DFT results

Crystal	Space group	System	Theory	Volume [Å³ per atom]	expt.
ordered Ga₀.₅Al₀.₅P	P3m1, trigonal	at p = 0.5 GPa	PBE+D3(BJ)	20	-
Zn2SnSiO6	R3	-	PBE	11	-
HfCoNiSi₂	Cccm, orthorhombic	-	PBEsol	13	-
Ba₂TiSnO₆	P4/mmm, tetragonal	+1% (001) biaxial strain	PBEsol	14	-
MgCd₂Se₃	Immm, orthorhombic	-	PET-OMAD-S (machine-learned potential)	22	-
zinc-blende cadmium(II) telluride	F-43m, cubic	uniaxial [111] strain of -1%	PBE	36	unstrained CdTe (F-43m): volume 34.01 Å³/atom (diffraction)
hexagonal InGaO₃	-	uniaxial [0001] strain of +0.5%	PBE	12	unstrained InGaO3 (P63/mmc): volume 11.42 Å³/atom (diffraction)
In4PAs3	Pm	-	TPSS	29	-